Computed values

PET-OMAD-S (machine-learned potential) run on ZrTaSi (space group P4/nmm) finished: cell volume per atom = 17.8 Å3/atom
r²SCAN+rVV10 run on Ba2FeO3 (space group Immm) finished: cell volume per atom = 17.2 Å3/atom
PET-MAD-S 1.6 (machine-learned potential) run on TaNb2Al9 (space group Fmmm) finished: cell volume per atom = 15.7 Å3/atom
WC run on MgLi2SnTe4 (space group I-4) finished: cell volume per atom = 32.8 Å3/atom
SOGGA run on Mg3ScAg4 (space group P4/mmm) finished: cell volume per atom = 18.0 Å3/atom
DFT-r2SCAN run on Sc4La3BiO12 (space group P1), ε_biax = -1% in the (001) plane finished: cell volume per atom = 13.3 Å3/atom
r²SCAN+rVV10 run on Ni7Ge (space group Fm-3m), ε_biax = +2.4% in the (001) plane finished: cell volume per atom = 10.9 Å3/atom
DFT-r2SCAN run on SrCO3 (space group R3m), +0.75% [0001] uniaxial strain finished: cell volume per atom = 12.9 Å3/atom; vs experiment: unstrained SrCO3 (Pnma): volume 12.84 Å³/atom (diffraction)
mBEEF run on WRuAl (space group P3_112) finished: cell volume per atom = 14.2 Å3/atom
DFT-r2SCAN run on CaIrSi3 (space group I4mm) finished: cell volume per atom = 17.3 Å3/atom
PET-MAD-S 1.6 (machine-learned potential) run on RbAgF5 (space group C2/m) finished: cell volume per atom = 15.9 Å3/atom
DFT-PBEsol run on CaCu (space group R-3m) finished: cell volume per atom = 25.7 Å3/atom
DFT-PBEsol run on MgPtPdSn (space group Pmmm) finished: cell volume per atom = 16.6 Å3/atom
DFT-HSE06 run on Ga3AlN2P2 (space group P3m1) finished: cell volume per atom = 15.4 Å3/atom
DFT-r2SCAN run on KNaTl2Si2 (space group P4mm) finished: cell volume per atom = 28.2 Å3/atom
r²SCAN+SOC run on CsCdGaCl6 (space group P312) finished: cell volume per atom = 32.2 Å3/atom